[PBEsol] delafossite AgInO₂, -1.2% uniaxial strain along [1-100] (remark: without LO-TO splitting): highest Γ-point phonon frequency = 603 cm⁻¹ [measured: unstrained AgInO2 (3-layer polytype, R-3m): highest zone-centre phonon 614 cm⁻¹ (powder, Raman)]
[r2SCAN] molybdenum sulfide (MoS₃) (P6₃) (remark: without LO-TO splitting): highest Γ-point phonon frequency = 490 cm⁻¹
[r2SCAN] Sn₅Ge₄Si (R3m) (remark: without LO-TO splitting): highest Γ-point phonon frequency = 337 cm⁻¹
[r²SCAN+D3(BJ)] beta-TeO₃, +3% uniaxial strain along [0001] (remark: without LO-TO splitting): highest Γ-point phonon frequency = 833 cm⁻¹
[PBEsol] Sr₂LuSbO₆ (C2/m), on the lattice of Sr2LuBiO6 (remark: without LO-TO splitting): highest Γ-point phonon frequency = 683 cm⁻¹
[PBEsol] SrCuAg intermetallic (P6̄m2) (remark: without LO-TO splitting): highest Γ-point phonon frequency = 171 cm⁻¹
[r2SCAN] Sc₄HfTiIn₆ intermetallic (I4/mmm), +2.25% biaxial strain in the (001) plane, other dimensions held (remark: without LO-TO splitting): highest Γ-point phonon frequency = 227 cm⁻¹
[rVV10] lithium sulfide (LiS₈) (P1̄), at 6 GPa (remark: without LO-TO splitting): highest Γ-point phonon frequency = 686 cm⁻¹
[r2SCAN] nickel gallium oxide (NiGaO₃) (P6₃/mmc), +0.5% biaxial strain in the (11-20) plane (remark: without LO-TO splitting): highest Γ-point phonon frequency = 752 cm⁻¹
[SevenNet-0 (machine-learned potential)] orthorhombic WO₃ (Pbcn), at 9 GPa (remark: without LO-TO splitting): highest Γ-point phonon frequency = 1046 cm⁻¹
[r2SCAN] silver zinc selenide (Ag₂ZnSe₄) (I4₁/a), on the lattice of Ag2CdSe4 (remark: without LO-TO splitting): highest Γ-point phonon frequency = 221 cm⁻¹
[PET-OMAD-S (machine-learned potential)] stannite Cu2CdGeSe4 (I-42m) (remark: without LO-TO splitting): highest Γ-point phonon frequency = 258 cm⁻¹ [measured: Cu2CdGeSe4 (Pmn21): highest zone-centre phonon 277 cm⁻¹ (powder, 295 K, micro-Raman)]
[r²SCAN+D3(BJ)-ATM] calcium niobium oxide (Ca₃Nb₂O₈) (C2/m) (remark: without LO-TO splitting): highest Γ-point phonon frequency = 889 cm⁻¹
[SevenNet-l3i5 (machine-learned potential)] Na2Ga2SeTe3 (C2) (remark: without LO-TO splitting): highest Γ-point phonon frequency = 222 cm⁻¹
[SOGGA] HfCu (P4/nmm) (remark: without LO-TO splitting): highest Γ-point phonon frequency = 186 cm⁻¹
[PBEsol] HP-LaPdSn, +4.5% uniaxial strain along [11-20] (remark: without LO-TO splitting): highest Γ-point phonon frequency = 172 cm⁻¹
[r2SCAN] cadmium tin oxide (CdSnO₃) (R3c) (remark: without LO-TO splitting): highest Γ-point phonon frequency = 712 cm⁻¹
[PBEsol] PtPd₂ intermetallic (Cmcm), -3% uniaxial strain along [001] (remark: without LO-TO splitting): highest Γ-point phonon frequency = 228 cm⁻¹
[r2SCAN] Ta2Pd (P4/nmm), +2.25% shear strain between [001] and [100] (remark: without LO-TO splitting): highest Γ-point phonon frequency = 192 cm⁻¹
[N12] CdSnS2 (C2/m), +2.4% biaxial strain in the (001) plane (remark: without LO-TO splitting): highest Γ-point phonon frequency = 238 cm⁻¹
[PET-OMAD-S (machine-learned potential)] KBaSb (P63/mmc) (remark: without LO-TO splitting): highest Γ-point phonon frequency = 131 cm⁻¹
[PBEsol] TiNbWRu intermetallic (Pmmm) (remark: without LO-TO splitting): highest Γ-point phonon frequency = 299 cm⁻¹
[PBEsol] Ga₂AlPN₂ (Imm2) (remark: without LO-TO splitting): highest Γ-point phonon frequency = 605 cm⁻¹
[LDA] VPt₃ intermetallic (Pm3̄m) (remark: without LO-TO splitting): highest Γ-point phonon frequency = 189 cm⁻¹